Computed values

We ran HSE06 on Pb2Hg3CrO8 [P21/c] and found that its theoretical band gap is 2.73 eV. We ran HSE06 on CdTl2SiTe4 [I-42m] and found that its theoretical band gap is 1.06 eV. We ran r²SCAN on Ba5SrO2(CO4)2 [P1] and found that its theoretical band gap is 4.16 eV. When SnPtIrLaGe [P4/nmm] is calculated with GGA-PBE, the theoretical band gap is 0.00 eV. We ran HSE06 on V2Rb4O7 [C2/m] and found that its theoretical band gap is 5.21 eV. When PdYLaTe2S [Cmcm] is calculated with HSE06, the theoretical band gap is 0.78 eV. We ran HSE06 on MgLi2Si [P-43m] and found that its theoretical band gap is 0.50 eV. When MnAuSb [F-43m] is calculated with GGA-PBE, the theoretical band gap is 0.00 eV. When Mn2LiF6 [P2_1/c] is calculated with r²SCAN, the theoretical band gap is 0.00 eV. When BaK2SbH [P4/mmm] is calculated with HSEsol, the theoretical band gap is 1.03 eV. We ran r2SCANh on TaAgLu2O6 [R3] and found that its theoretical band gap is 4.18 eV. When PbHfO3 [Pnma] is calculated with HSE06, the theoretical band gap is 3.20 eV. Experiment gives PbHfO3 (perovskite, Pbam) a band gap of 3.4 eV (optical measurement).